Simulation summary

r²SCAN gives beta-tridymite SiO$_{2}$ (P6$_{3}$/mmc) (ε$_{biax}$ = +1.6% in the (10-10) plane) a volume of 17.2 Å³ per atom. In experiments on unstrained SiO2 (P63/mmc), the volume is 15.23 Å³/atom (diffraction).
GFN1-xTB (tight binding) predicts that GeSi2 (Cm) (at 2 GPa) has a volume of 22.2 Å³ per atom.
GGA-PBEsol predicts that MnHg$_{2}$Ge$_{2}$ (Fmmm) (remark: not the ground state) has a volume of 19.3 Å³ per atom.
GGA-PBEsol gives Pt7Ni (P2/m) (+1% biaxial strain in the (001) plane) a volume of 14.7 Å³ per atom.